First-principles data

- Ruddlesden-Popper Ba2SnO4 [I4/mmm]: r²SCAN average volume per atom 16.5 Å³/atom [measured: volume = 16.17 Å³/atom (diffraction)]
- Cu9Si2O8(NO3) [P1, #1]: r²SCAN average volume per atom 10.9 Å³/atom
- Zr4TaN4 [I4/m, #87]: r²SCAN average volume per atom 12.9 Å³/atom
- Sc6Ir5Zn [Immm, #71]: r²SCAN average volume per atom 16.8 Å³/atom
- PrPdSb2 [P4/nmm]: r²SCAN average volume per atom 25.3 Å³/atom [measured: volume = 24.59 Å³/atom (diffraction)]
- Sc2Ni3P4 [P-4m2, #115]: r²SCAN average volume per atom 13.9 Å³/atom
- Cr2TcSe4 [C2/m, #12]: r²SCAN+rVV10 average volume per atom 18.9 Å³/atom
- scheelite-type CaZnF4: PBE0 average volume per atom 13.0 Å³/atom [measured: volume = 13.00 Å³/atom (diffraction)]
- Ag16ZnBe7Ge8S32 [I-4, #82]: r²SCANh average volume per atom 19.9 Å³/atom
- Pt8Ga7Sn9 [F-43m], no spin: r²SCAN average volume per atom 20.3 Å³/atom
- Rb2MoAs2O9 [P-1, #2]: r²SCAN+rVV10 average volume per atom 16.2 Å³/atom
- MgZr63 [Im-3m]: r²SCAN average volume per atom 23.1 Å³/atom